Simulation summary

SnPtS2Se2, sheet | HSEsol | calculated energy gap 1.67 eV
NaI (space group Fm-3m) | GW (G0W0 from LDA) | calculated energy gap 5.57 eV [expt.: band gap = 5.9 eV (300 K, Tl-activated scintillator)]
monoclinic InGa3O6 (space group Cm) | HSE06@PBE | calculated energy gap 3.58 eV [expt.: (In0.25Ga0.75)2O3 (alloy): band gap = 4.55 eV (film)]
orthorhombic Ru3Pd2Ge2Si3 (space group Cmmm) | TPSS | calculated energy gap 0.00 eV
tetragonal Nb3MoCo12 (space group P4/mmm), biaxially strained by +2% in the (001) plane | GGA-PBE | calculated energy gap 0.00 eV
orthorhombic Ni2InSb (space group Pmn2_1), under uniaxial strain of -1.5% in the [001] direction | RPBE | calculated energy gap 0.00 eV
rhombohedral Si5C4Sn (space group R3m), under an applied pressure of 4.5 GPa | r²SCAN+rVV10 | calculated energy gap 0.00 eV
tetragonal BiOCl (space group P4/nmm) | GW (G0W0 from PBE) | calculated energy gap 3.56 eV [expt.: optical gap = 3.36 eV (at an unstated temperature, by diffuse reflectance, on a powder of 21 nm crystallites)]
monoclinic Sc3GaAl2N6 (space group Cm), +2.25% shear, axes [100] and [001] | r²SCAN | calculated energy gap 2.96 eV
tetragonal Hf3TiO8 (space group P-4m2) | GW (G0W0 from PBE) | calculated energy gap 4.02 eV
cubic rubidium auride (space group Pm-3m) | RPBE | calculated energy gap 0.87 eV
cubic calcium sulphate (space group F-43m), under uniaxial strain of -1% in the [111] direction | r²SCAN | calculated energy gap 5.72 eV
InGaO3 (space group R32), -2.25% biaxial strain in the (0001) plane | GGA-PBEsol | calculated energy gap 1.49 eV [expt.: unstrained InGaO3 (β-Ga2O3 type, C2/m): band gap = 3.3 eV (approximate)]
hexagonal titania (space group P6_222), under an applied pressure of 6 GPa | GGA-PBEsol | calculated energy gap 3.65 eV [expt.: TiO2 (phase not stated) at ambient pressure: band gap = 3.2 eV]
trigonal Zr2CoCuSn2 (space group P3m1) | GGA-PBE | calculated energy gap 0.00 eV
cubic germanium(IV) bromide (space group P-43m), biaxially strained by +4.5% in the (001) plane | HSE06@PBE | calculated energy gap 3.69 eV